PBE+U run on K6TiMnO7 (potassium titanium manganese oxide) (space group Pc) finished: maximum spin magnetic moment on a single atom = 2.930 μ_B
r²SCAN run on RbKFeF4 (rubidium potassium iron fluoride) (space group P4/mmm) finished: maximum spin magnetic moment on a single atom = 3.670 μ_B
r²SCAN run on Ge1 Ni6 O8 (space group P63mc) finished: maximum spin magnetic moment on a single atom = 1.580 μ_B
GGA-PBE run on eta-Mo3Mn3C finished: maximum spin magnetic moment on a single atom = 0.730 μ_B
PBE+U run on Mg2MnOsO6 (magnesium manganese osmium oxide) (space group P21/c) finished: maximum spin magnetic moment on a single atom = 4.020 μ_B
GGA-PBE run on Sr-Ni-Au-Hg compound Sr4Ni3Au6Hg13 (space group P-6m2) finished: maximum spin magnetic moment on a single atom = 0.000 μ_B
GGA-PBEsol run on TaRuO4 (space group P21/c) finished: maximum spin magnetic moment on a single atom = 0.401 μ_B
LDA run on Ce1 O1 Te1 (space group P3m1), biaxial ε_∥ = -0.8%, (11-20) plane finished: maximum spin magnetic moment on a single atom = 0.128 μ_B
r²SCAN run on Cu3MnO3 (space group P42/mnm) finished: maximum spin magnetic moment on a single atom = 3.620 μ_B
r²SCAN run on CoCO3 (space group R-3c), -1.5% uniaxial strain along [0001] finished: maximum spin magnetic moment on a single atom = 2.583 μ_B, strain energy E_s = 0.823 meV atom⁻¹, longitudinal stress in uniaxial tension (+) or compression (−) = -1.919 GPa
SCAN run on C1 S1 Tl2 V1 (space group P-6m2), FM (remark: doubtful) finished: maximum spin magnetic moment on a single atom = 1.403 μ_B
GGA-PBE run on HfVTi2O8 (space group Cmm2), +1% biaxial strain in the (100) plane finished: maximum spin magnetic moment on a single atom = 0.825 μ_B
r²SCAN run on Co2VP2O9 (space group I4cm) finished: maximum spin magnetic moment on a single atom = 2.710 μ_B
r²SCAN run on Ba4RuCoO8 (barium ruthenium cobalt oxide) (space group Cmmm) finished: maximum spin magnetic moment on a single atom = 2.040 μ_B
LDA run on BiMnSe3 (bismuth manganese selenide) (space group C2/m) finished: maximum spin magnetic moment on a single atom = 2.650 μ_B
GGA-PBEsol run on cubic perovskite lanthanum cobaltite, under 10 GPa (remark: doubtful) finished: maximum spin magnetic moment on a single atom = 1.271 μ_B
revTPSS run on spinel cobalt chromite (space group Fd-3m) finished: maximum spin magnetic moment on a single atom = 2.747 μ_B
PBE+U run on Cr2 O9 S3 (space group P63/m) finished: maximum spin magnetic moment on a single atom = 2.960 μ_B
HSE run on chromium(III) telluride (space group R-3), uniaxially strained by +2.4% along [0001] finished: maximum spin magnetic moment on a single atom = 3.185 μ_B; vs expt.: unstrained Cr2Te3 (trigonal, Cr-deficient NiAs-type, P-31c): ordered moment = 2.6 μB (for Cr, neutron diffraction)
HSE run on CrGaS2I2, sheet finished: maximum spin magnetic moment on a single atom = 3.022 μ_B
GGA-PBEsol run on Mn1 Na5 O2 S1 (space group P4/mmm) finished: maximum spin magnetic moment on a single atom = 4.066 μ_B
r²SCAN run on åkermanite-type Ba2CoGe2O7 finished: maximum spin magnetic moment on a single atom = 2.650 μ_B; vs expt.: ordered moment = 2.81 μB (for Co, extrapolated to 0 K, by neutron diffraction, on a single crystal)
GGA-PBEsol run on corundum vanadium sesquioxide, uniaxially strained by +1.2% along [0001] finished: maximum spin magnetic moment on a single atom = 0.798 μ_B, strain energy E_s = 1.154 meV atom⁻¹, longitudinal stress in uniaxial tension (+) or compression (−) = 3.358 GPa; vs expt.: unstrained V2O3 (R-3c): ordered moment = 1.2 μB (for V)
HSE run on MnFe7N2 (manganese iron nitride) (space group P4/mmm) finished: maximum spin magnetic moment on a single atom = 3.928 μ_B
r²SCAN run on manganese sulfide (space group R-3m), lattice fixed to that of MnSe finished: maximum spin magnetic moment on a single atom = 4.465 μ_B; vs expt.: unstrained MnS (α, Fm-3m): ordered moment = 5 μB (for Mn, 4.2 K)
LDA run on CdNiCl4 (cadmium nickel chloride) (space group C2/m), uniaxially strained by +1.2% along [010] finished: maximum spin magnetic moment on a single atom = 1.376 μ_B, strain energy E_s = 0.661 meV atom⁻¹, longitudinal stress in uniaxial tension (+) or compression (−) = 0.868 GPa
r²SCAN run on F2 O9 Pd2 V4 (space group C2/m) finished: maximum spin magnetic moment on a single atom = 1.250 μ_B
PBE+U run on Fe2ReOsO8 (iron rhenium osmium oxide) (space group P21/m) finished: maximum spin magnetic moment on a single atom = 4.240 μ_B
PBE+U run on CdCr4O9 (cadmium chromium oxide) (space group P4/n) finished: maximum spin magnetic moment on a single atom = 2.290 μ_B
PBE+U run on Hg1 O4 Sb1 V1 (space group P4322) finished: maximum spin magnetic moment on a single atom = 0.000 μ_B
HSE run on VSn2S6 (vanadium tin sulfide), 2D form, in-plane ε_xx = ε_yy = +2% finished: maximum spin magnetic moment on a single atom = 1.048 μ_B
r²SCAN run on Ba2CoGa3O8 (barium cobalt gallium oxide) (space group P21) finished: maximum spin magnetic moment on a single atom = 2.970 μ_B